Simulation summary

BF$_{15}$O$_{3}$Te$_{3}$ (space group P6$_{3}$/m, #176) | GW (G0W0@r2SCAN) | calculated smallest valence-to-conduction band gap at the same k-point: 9.096 eV
D022 tantalum trialuminide (space group I4/mmm, #139) | HSEsol | density of states N(E) averaged over approximately E$_{F}$ ± 0.2 eV: 0.084 states/eV per atom
Ge$_{5}$S$_{6}$Sn (space group P2/m, #10) | PET-OMat-S (machine-learned potential) | Voigt–Reuss–Hill shear modulus: 33.82 GPa | isotropic Young's modulus in the Voigt–Reuss–Hill (VRH) scheme: 85.64 GPa | Voigt-Reuss-Hill Poisson ratio ν$_{VRH}$: 0.266 | v$_{L}$ (polycrystal): 4.881 km s⁻¹ | transverse sound velocity v$_{t}$ of the polycrystalline aggregate: 2.756 km s⁻¹ | θ$_{D}$ from elastic constants: 331.1 K
Se (space group C2/c), +1% biaxial strain in the (001) plane, other dimensions held | HSE06+D3(BJ) | calculated electronic band gap: 1.81 eV [lab value: unstrained Se (hexagonal tellurium structure): band gap 1.8 eV (298 K)]
CrMnV$_{4}$ (space group P4/mmm, #123), +2.4% biaxial strain in the (100) plane | DFT (PBEsol) | density of states N(E) averaged over approximately E$_{F}$ ± 0.2 eV: 0.851 states/eV per atom | strain energy E$_{s}$: 17.99 meV atom⁻¹ | average in-plane stress (σ$_{xx}$ + σ$_{yy}$)/2 (tensile > 0): 9.911 GPa
C$_{4}$H$_{5}$N$_{3}$O$_{5}$ (space group P$\bar{1}$, #2), +0.75% biaxial strain in the (001) plane | r2SCAN+D3(BJ) | atomic volume: 9.4 Å³ per atom [lab value: unstrained C4H5N3O5 (P-1): volume 9.84 Å³/atom (170 K, diffraction)]
C$_{2}$N$_{2}$Te$_{3}$ (space group Pnma, #62), at 1 GPa | HSE06 hybrid DFT | calculated electronic band gap: 2.22 eV
AlCl5H2 (space group P1) | HSE06+D3 | calculated smallest valence-to-conduction band gap at the same k-point: 6.902 eV
Al$_{4}$Co$_{4}$MoNbTi$_{2}$ (space group Cm, #8) | SevenNet-l3i5 (machine-learned potential) | Voigt–Reuss–Hill shear modulus: 32.95 GPa | isotropic Young's modulus in the Voigt–Reuss–Hill (VRH) scheme: 92.31 GPa | Voigt-Reuss-Hill Poisson ratio ν$_{VRH}$: 0.401 | v$_{L}$ (polycrystal): 5.610 km s⁻¹ | transverse sound velocity v$_{t}$ of the polycrystalline aggregate: 2.282 km s⁻¹ | θ$_{D}$ from elastic constants: 321.1 K
ordered LiVSe$_{1.5}$S$_{0.5}$ (space group P3m1, #156) | r2SCAN meta-GGA | E$_{form}$: -1.12 eV atom⁻¹
Mo2IrAg2Pt3 (space group Pmm2), on the lattice of Mo2IrCo2Pt3 | DFT (PBEsol) | density of states N(E) averaged over approximately E$_{F}$ ± 0.2 eV: 0.800 states/eV per atom | Voigt–Reuss–Hill shear modulus: 120.1 GPa | isotropic Young's modulus in the Voigt–Reuss–Hill (VRH) scheme: 327.1 GPa | Voigt-Reuss-Hill Poisson ratio ν$_{VRH}$: 0.362 | v$_{L}$ (polycrystal): 5.597 km s⁻¹ | transverse sound velocity v$_{t}$ of the polycrystalline aggregate: 2.601 km s⁻¹
ZrMnSb (space group P4/nmm) | r2SCAN meta-GGA | E$_{form}$: -0.28 eV atom⁻¹
BaAg2As2 (space group I4/mmm) | DFT (PBEsol) | atomic volume: 22.6 Å³ per atom [lab value: volume 23.02 Å³/atom (295 K, diffraction)]
PtS$_{6}$TiZr (space group P3m1, #156), at 2 GPa | DFT-LDA | density of states N(E) averaged over approximately E$_{F}$ ± 0.2 eV: 0.157 states/eV per atom
AlGa$_{2}$PSb$_{2}$ (space group Imm2, #44) | PET-MAD-S 1.6 (machine-learned potential) | min. optical phonon freq. at Γ (imag. as negative): 65.20 1/cm
CH6F6N3As (space group R-3m), at 6 GPa | PET-OMat-S+D3(BJ) (machine-learned potential) (remark: without LO-TO splitting) | top zone-centre optical mode: 3643 1/cm